DFT results

When OsP2 (Pnnm) is measured, the density is 9.531 g/cm³ (loellingite, 298 K). According to HSE06, marcasite-type OsP2 in Pnnm has a calculated minimum direct energy gap of 1.84 eV, a ρ of 9.60 g/cc and an energy relative to competing phases of -152 meV per atom. At the r²SCAN+U level, Tl2MoF5 in C2/c shows a heat of formation of -2.40 eV atom⁻¹. According to PBEsol+DMFT at 600 K with a fixed double counting, Al4Fe3Mn in #139 (double counting: fixed, bands: pbesol, kelvin: 600) has a proportion of states on the magnetic ions at the poorer edge of the DMFT band gap, defined as 0 if the gap is absent or set by a broad band of 0.00 %. At the r2SCAN level, the (1 0 0) facet of L12 Co3Ta shows a specific surface energy of 2.73 J m-2. At the r2SCAN level, cubic Laves phase Zn2Hf shows a ρ of 10.62 g/cc, an energy relative to competing phases of -45 meV per atom, an atomisation energy per atom of 3.39 eV atom⁻¹ and a DOS at E_F of 0.45 per eV per atom. According to r²SCAN+U, NiSm2BaO5 in #71 (remark: 4f levels left out) has a calculated E_g of 2.62 eV. At the r2SCAN level, RuSc3C4 in #71 shows a ρ of 5.13 g/cc, an energy relative to competing phases of -93 meV per atom, an atomisation energy per atom of 6.69 eV atom⁻¹ and a DOS at E_F of 0.33 per eV per atom. At the r2SCAN level, Zn5Rh3 in #65 shows a bulk modulus B of 168 GPa. According to r²SCAN+rVV10, InBiTe in #62 has a ρ of 7.23 g/cc, an energy relative to competing phases of -13 meV per atom and an atomisation energy per atom of 2.87 eV atom⁻¹. Measurements on Mg2Si (Fm-3m) find a band gap of 0.77 eV (cubic) and a smallest direct gap of 2.17 eV (roughly, at 77 K, by reflectivity). According to QSGW with the vertex, Mg2Si in Fm-3m has a QP energy gap at the vertex-corrected QSGW level of 0.77 eV and a smallest direct gap in vertex-corrected quasiparticle self-consistent GW of 2.61 eV. At the HSE06 with spin-orbit coupling level, Ag2CuSbS4 in I-4 shows an E_g,dir − E_g (HSE06+SOC) of 0.00 eV and a HSE06 band gap reduction due to spin-orbit coupling of 0.01 eV. At the r2SCAN level, CrZn2N3 in #36 shows a calculated E_g of 0.00 eV.